Compound & Space group & Case & Functional & Remark & Result & experimental value \\
\hline
monoclinic VCa2O3 & C2/m & - & TASK & - & calculated energy band gap 2.02 eV & - \\
ZnCd4Se5 & I-4 & - & HSEsol & - & calculated direct gap Eg,dir 1.462 eV & - \\
orthorhombic AuLaSe2 & Pnnm & - & WC & without LO-TO splitting & highest optical phonon frequency at Γ 222 cm-1 & - \\
Na2SnZrSe4 & P2/m & - & DFT (LDA) & without LO-TO splitting & highest optical phonon frequency at Γ 229 cm-1 & - \\
trigonal HfY2P3 & P-3m1 & - & DFT-PBEsol & without LO-TO splitting & highest optical phonon frequency at Γ 341 cm-1 & - \\
Sn6Si3Ge & R3m & - & hybrid DFT (HSE06) & - & V/N 28.9 A^3/atom & - \\
monoclinic SnCu & P2_1/m & - & PET-OMat-S (machine-learned potential) & - & V/N 18.9 A^3/atom & SnCu (P63/mmc): volume = 19.33 Å³/atom (diffraction) \\
orthorhombic PbO2 & Pnnm & at 1.5 GPa & MACE-MPA-0 (machine-learned potential) & - & V/N 14.6 A^3/atom & PbO2 (P42/mnm) at ambient pressure: volume = 13.87 Å³/atom (diffraction) \\